Simulation summary

With PW91, we obtain for titanium orthosilicate in F-43m (on the lattice of GeSiO4) a theoretical smallest direct gap of 4.942 eV.
With DFT-PBEsol, we obtain for InN<sub>2</sub>Sc in C2/m a theoretical smallest direct gap of 1.914 eV.
Calculations on Mg<sub>5</sub>O<sub>6</sub>Zn in C2/m (+4.5% shear strain between [001] and [010]) with HSE06@PBE yield a theoretical smallest direct gap of 5.710 eV.
Calculations on high quartz (silicon(IV) oxide) with DFT-r2SCAN yield a theoretical smallest direct gap of 6.334 eV. Experimentally, SiO2 (P42/mnm) has an optical gap of 8.75 eV (single crystal, 290 K, optical absorption threshold).
Calculations on La2ScAlO6 in R-3 with DFT-HSE06 yield a theoretical smallest direct gap of 6.225 eV.
Calculations on PbSe2O5 in P21/c (-0.5% uniaxial strain along [010]) with HSE06@PBE yield a theoretical smallest direct gap of 4.550 eV.
Calculations on Se<sub>7</sub>TeW<sub>4</sub> in P3m1 (+1% biaxial strain in the (0001) plane) with PBE+D3(BJ) yield a theoretical smallest direct gap of 1.056 eV.
With HSE06@PBE, we obtain for AlGa<sub>2</sub>N<sub>4</sub>Y in Cm a theoretical smallest direct gap of 3.054 eV.